First-principles data

According to r2SCAN-L, wurtzite zinc sulfide has a unit cell dimension a of 3.812 angstrom and a cell parameter along the c axis of 6.252 angstrom. In the lab, ZnS (P63mc) shows a = 3.85, c = 6.29 Å (wurtzite).
At the PBE0 level, K3GdF6 [P21/c] shows a local spin moment on Gd of 6.84 Bohr magnetons.
At the BLYP level, Heusler SnMnPd₂ shows a local spin moment on Mn of 3.99 Bohr magnetons. In the lab, it shows an ordered moment of 4.23 μB (for Mn, magnetic and neutron diffraction study).
According to vdW-DF3-opt2, tetragonal Sc₂Cu₂Sr₃O₅S₂ [I4/mmm] has an atomic volume of 15 Å³/atom. Measurements on it find a volume of 15.42 Å³/atom (diffraction).
At the G₀W₀@r2SCAN, plus r2SCAN's shift by spin-orbit coupling level, tetragonal cadmium silicon phosphide [I4̄2d] (at the r²SCAN equilibrium geometry) shows a calculated minimum vertical gap between the valence and conduction bands of 2.12 eV. Experiment gives it a smallest direct gap of 2.75 eV (chalcopyrite, 300 K, electroreflectance).
According to SCAN, chalcopyrite CuGaTe2 [I-42d] has a shear modulus (isotropic average) of 28.9 GPa, an isotropic Young's modulus of 73.7 GPa, an orientation-averaged Poisson's ratio of 0.275, a C11 of 80.5 GPa, a C12 of 42.3 GPa and a C13 of 41.4 GPa. In experiments on it, the Young's modulus is 60.4 GPa (chalcopyrite, ultrasound).
At the HSEsol level, YLF (YLF) shows a C33 of 176 GPa, a C44 of 42.6 GPa and a C66 of 24.9 GPa. Experimentally, it has a C33 of 156 GPa (single crystal), a C44 of 40.9 GPa (single crystal) and a C66 of 17.7 GPa (ultrasonic).
According to r2SCAN+rVV10 with independent particles and G0W0's gap, rhombohedral Bi2Te3 [R-3m] (on the r2SCAN+rVV10 structure) has an optical dielectric constant of 24.4. Measurements on it find an electronic permittivity of 50 (single crystal, along c, infrared optics).
At the r2SCANh level, cubic Ru₄CeP₁₂ [Im3̄] shows a calculated VBM–CBM gap of 0.6 eV. As measured, Ru4CeP12 (Im-3) has an optical gap of 0.2 eV (filled skutterudite, optical).
According to HSEsol, orthorhombic Th₂Se₅ [Pbcn] has a ΔH_f of -1.8 eV/atom.
According to PBE, tetragonal NiLaO₂ [P4/mmm] has a unit cell dimension a of 3.963 angstrom and a cell parameter along the c axis of 3.385 angstrom. Experimentally, it has a = 3.958, c = 3.363 Å (infinite-layer tetragonal, 300 K, powder XRD).
According to revTPSS, TmNi2B2C [I4/mmm] (remark: 4f moments left out) has a net magnetization of 0.0 μB/atom.
According to HSE06+D3, zinc-blende beryllium sulfide has a ΔH_f of -1.2 eV/atom. In experiments on it, the formation enthalpy is -56.1 kcal/mol (sphalerite, powder).
According to vdW-DF-cx, C15 HfV2 [Fd-3m] has a C33 of 163 GPa, a C44 of 2.6 GPa and a C66 of 2.6 GPa. As measured, it has a C44 of 17 GPa (200 K, sound velocity).
At the r2SCAN+D3 level, CsCl-type nickel monoaluminide shows an atomic volume of 12 Å³/atom. Measurements on it find a volume of 11.96 Å³/atom (diffraction).
At the r2SCANh level, CdCl2-type CoCl2 [R-3m] shows a local spin moment on Co of 2.66 Bohr magnetons. Experiment gives it an ordered moment of 3.1 μB (rhombohedral, for Co, neutron diffraction).